Calculated properties

In experiments on CdTe (F-43m), the volume is 34.01 Å³/atom (diffraction). When NaCl-type CdTe is calculated with PBEsol, the volume is 27.0 Å³/atom. When ordered Mg0.4Zn0.6O in Imm2 (-1.5% biaxial strain parallel to (001)) is calculated with LDA, the volume is 11.4 Å³/atom. As measured, WO3 (P6/mmm) at ambient pressure has a volume of 14.99 Å³/atom (diffraction). We ran PBE on hexagonal WO3 in P6/mmm (under an applied pressure of 20 GPa) and found that its volume is 14.0 Å³/atom. We ran PET-MAD-S 1.6 (machine-learned potential) on H2ZrTeO6 in R-3 (under an applied pressure of 16 GPa) and found that its volume is 8.6 Å³/atom. Experiment gives GaSe (P63/mmc) a volume of 24.24 Å³/atom (diffraction). We ran PET-OMat-S+D3(BJ) (machine-learned potential) on β-GaSe in P63/mmc and found that its volume is 24.5 Å³/atom. We ran GFN1-xTB (tight binding) on Co2Ni2GeSi3 in Pm (-1.5% biaxial strain parallel to (100)) and found that its volume is 12.8 Å³/atom. We ran PET-OMat-S (machine-learned potential) on ordered Sc0.6Al0.4N in Immm (-1% biaxial strain parallel to (001)) and found that its volume is 10.3 Å³/atom. When ordered In0.5Al0.5P in Cm is calculated with r2SCAN+rVV10, the volume is 22.7 Å³/atom.